{"formula": "BTO", "sg": "Pm, No. 6", "xc": "CHGNet 0.3.0 (machine-learned potential)", "V/N [A^3/atom]": 13.6, "experiment": "BaTiO3 (R3m): volume = 12.84 Å³/atom (diffraction)"}